When S1 Sc2 Se1 Te1 in Pm is calculated with MVS, the computed minimum direct energy gap is 0.887 eV.

When Cs2Hg2Se3 (cesium mercury selenide) in C2/m is calculated with B1WC, the computed minimum direct energy gap is 1.127 eV.

When S4 Se2 Ti1 Zr2 in P3m1 is calculated with N12-SX, the computed minimum direct energy gap is 0.781 eV.

When C3H6MoN2O6 in P21/m (at 4.5 GPa) is calculated with evGW0@r²SCAN, the computed minimum direct energy gap is 5.457 eV.

When Pb2Sn2S3Te in Cm is calculated with OFR2, the computed minimum direct energy gap is 0.327 eV.

When Al1 As1 Cs1 H1 in P3m1 is calculated with GW (G0W0@PBE), the computed minimum direct energy gap is 2.718 eV.

When ZrSnTe4 in Cmc21 (+0.75% uniaxial strain along [010]) is calculated with B1WC, the computed minimum direct energy gap is 0.975 eV.

We ran SCAN0 on Al8 As1 P7 in Fmm2 (on the lattice of Ga8P7As) and found that its computed minimum direct energy gap is 3.082 eV.

When silver bismuth telluride in I-42d is calculated with PBEsol+D3, the computed minimum direct energy gap is 0.748 eV. Experiment gives AgBiTe2 (rocksalt (B1), Fm-3m) a band gap of 0.3 eV.

We ran evGW0@r²SCAN on Ga1 In7 S4 Se4 in P3m1 (+3% biaxial strain in the (0001) plane) and found that its computed minimum direct energy gap is 0.964 eV.

We ran DFT (LDA) on Pb3ZrTi2O9 (lead zirconium titanium oxide) in P4/mmm (at 6 GPa) and found that its computed minimum direct energy gap is 1.543 eV.

We ran rev-vdW-DF2+U on Bi2 Cl8 Hg3 S2 in C2/m and found that its computed minimum direct energy gap is 2.984 eV. Experiment gives it an optical gap of 3.26 eV (at an unstated temperature, by optical measurement).